{"compound": "In3P2N", "space_group": "P3m1, no. 156", "method": "r2SCAN", "crystal density [g cm⁻³]": 5.245, "average distance from each atom to its closest neighbor [Å]": 2.361, "lattice constant a [Å]": 3.963, "c [Å]": 9.784, "average nearest-neighbor distance at the 4-coordinate N site [Å]": 2.309}
{"compound": "thortveitite (Sc2Si2O7)", "space_group": "C2/m", "method": "PBEsol", "crystal density [g cm⁻³]": 3.387, "average distance from each atom to its closest neighbor [Å]": 1.715, "lattice constant a [Å]": 6.487, "cell length b [Å]": 8.502, "c [Å]": 4.702, "conventional unit cell angle β [deg]": 102.6, "measured": "density 3.39 g/cm³, a = 6.505, b = 8.501, c = 4.68 Å (295 K, powder X-ray diffraction, on the paper's own axes)"}
{"compound": "RuLa2KO6", "space_group": "C2/m, no. 12", "method": "HSE06", "remark": "not the ground state", "crystal density [g cm⁻³]": 5.641, "average distance from each atom to its closest neighbor [Å]": 2.085, "lattice constant a [Å]": 10.20, "cell length b [Å]": 5.778, "c [Å]": 5.869, "conventional unit cell angle β [deg]": 118.9}
{"compound": "Mg3Cd3S2Se4", "space_group": "P3m1, no. 156", "method": "r2SCAN", "crystal density [g cm⁻³]": 4.145, "average distance from each atom to its closest neighbor [Å]": 2.557, "lattice constant a [Å]": 4.216, "c [Å]": 20.57, "average nearest-neighbor distance at the 4-coordinate Mg site [Å]": 2.560}
{"compound": "InCuPd4", "space_group": "P3m1, no. 156", "method": "PBEsol", "crystal density [g cm⁻³]": 11.03, "average distance from each atom to its closest neighbor [Å]": 2.686, "lattice constant a [Å]": 2.842, "c [Å]": 13.00, "average nearest-neighbor distance at the 12-coordinate Pd site [Å]": 2.785}
{"compound": "CdIrZn2", "space_group": "I-4m2", "method": "r2SCAN", "crystal density [g cm⁻³]": 11.97, "average distance from each atom to its closest neighbor [Å]": 2.671, "lattice constant a [Å]": 3.777, "c [Å]": 8.466, "average nearest-neighbor distance at the 12-coordinate Cd site [Å]": 2.781}
{"compound": "YAg5Ba2Se5S", "space_group": "Cm, no. 8", "method": "r2SCAN", "crystal density [g cm⁻³]": 6.196, "average distance from each atom to its closest neighbor [Å]": 2.727, "lattice constant a [Å]": 14.34, "cell length b [Å]": 4.316, "c [Å]": 11.55, "conventional unit cell angle β [deg]": 94.33}
{"compound": "Os2LuSi2", "space_group": "I4/mmm, no. 139", "method": "PBEsol", "crystal density [g cm⁻³]": 12.66, "average distance from each atom to its closest neighbor [Å]": 2.525, "lattice constant a [Å]": 4.098, "c [Å]": 9.558, "average nearest-neighbor distance at the 16-coordinate Lu site [Å]": 3.141, "measured": "a = 4.12, c = 9.573 Å"}